Simulation summary

Q: What does PET-OMAD-S (machine-learned potential) give for tetragonal InAlPBi (P-4m2, #115)?
A: The atomic volume is 28.2 A^3/atom.

Q: What does DFT-r2SCAN give for rhombohedral Sb (R-3m) (-1% biaxial strain in the (11-20) plane)?
A: The out-of-plane strain normal to (11-20) is 0.536 %.

Task: estimate the DFT (LDA) result for tetragonal P<sub>2</sub>O<sub>2</sub>Te (I4/mmm, #139).
Answer: formation energy -0.50 eV/atom

Q: What does PET-MAD-S 1.6 (machine-learned potential) give for triclinic ordered Al<sub>0.6</sub>In<sub>0.4</sub>P<sub>0.8</sub>Sb<sub>0.2</sub> (P1, #1)?
A: The atomic volume is 24.1 A^3/atom.

Task: estimate the BEEF-vdW result for monoclinic ZrSrAs<sub>2</sub>O<sub>8</sub> (C2/m, #12).
Answer: theoretical lowest direct bandgap 3.301 eV

Q: What does HISS give for LaScPt2 (Amm2)?
A: The theoretical bandgap energy is 0.00 eV.

Q: What does DFT-HSE06 give for LuScCu2O2Te2 (P4mm) (on the lattice of LuScCu2O2Se2)?
A: The average nearest-neighbor distance ⟨d<sub>NN</sub>⟩ is 2.337 Å and the mean distance between the tellurium site and the 4 closest atoms is 2.568 Å.

Task: estimate the optB88-vdW result for Pb2Cd2S3Te (Pm).
Answer: formation energy -0.54 eV/atom

Task: estimate the PET-MAD-S 1.6+D3(BJ) (machine-learned potential) result for monoclinic VScO<sub>4</sub> (P2/c, #13) (under uniaxial strain of -2.4% in the [010] direction).
Answer: E<sub>strained</sub> − E<sub>unstrained</sub> 2.768 meV per atom and uniaxial tensile stress (negative in compression) -3.806 GPa

Task: estimate the DFT (LDA) result for L12 Co<sub>3</sub>Ti ((111) in-plane biaxial strain of -2.4%).
Answer: DOS near E<sub>F</sub> (about ±0.2 eV) 1.250 states/eV per atom, mean Fermi speed 2.557 10⁵ m/s, maximum site-projected spin moment 0.000 μB, E<sub>strained</sub> − E<sub>unstrained</sub> 23.92 meV per atom and average of the two in-plane principal stresses (tension taken as positive) -15.78 GPa

Q: What does DFT-r2SCAN give for tetragonal BeMgGe<sub>2</sub>P<sub>4</sub> (I-4, #82) ((110) in-plane biaxial strain of +2%)?
A: The lowest q = 0 optical phonon frequency ν<sub>opt</sub> (minus sign if imaginary) is 127.4 cm⁻¹.

Q: What does DFT-PBEsol give for orthorhombic PtPdEu<sub>2</sub>Ge<sub>6</sub> (Amm2, #38)?
A: The unit-cell parameter a is 6.270 Å, the lattice parameter b is 6.281 Å, the unit-cell parameter c is 9.957 Å, the ρ is 8.819 g/cm3, the average nearest-neighbor distance ⟨d<sub>NN</sub>⟩ is 2.609 Å and the average distance between Eu and its 17 nearest neighbours is 3.362 Å.

Task: estimate the r2SCAN+rVV10 result for Fr2Mn2BrCl5 (Amm2) (remark: not the ground state).
Answer: formation energy -1.97 eV/atom

In the lab, unstrained ZnTe (P63mc) shows a volume of 27.59 Å³/atom (diffraction).
Q: What does r2SCAN+D3(BJ) give for wurtzite ZnTe (P63mc) (+1.5% uniaxial strain along [0001])?
A: The atomic volume is 28.0 A^3/atom.

Q: What does HISS give for orthorhombic InAg<sub>2</sub> (Cmcm, #63) ((001) in-plane biaxial strain of -0.75%)?
A: The DOS near E<sub>F</sub> (about ±0.2 eV) is 0.238 states/eV per atom, the E<sub>strained</sub> − E<sub>unstrained</sub> is 0.931 meV per atom and the average of the two in-plane principal stresses (tension taken as positive) is -0.835 GPa.

Q: What does r2SCAN+rVV10 give for trigonal MnZn<sub>2</sub>I<sub>6</sub> (P-31m, #162)?
A: The lowest q = 0 optical phonon frequency ν<sub>opt</sub> (minus sign if imaginary) is 46.13 cm⁻¹.